Calculated properties

Task: estimate the PET-OMAD-S (machine-learned potential) result for WMoSiGe3 [Amm2].
Answer: formation energy from the elements -0.2 eV per atom

Task: estimate the r2SCAN+D4 result for InTe [Fmm2] (remark: doubtful: it includes the strain energy of another functional's geometry).
Answer: formation energy from the elements -0.5 eV per atom
As measured, InTe (I4/mcm) has a formation enthalpy of -71.2 kJ/mol (298.15 K, direct synthesis in a calorimetric bomb).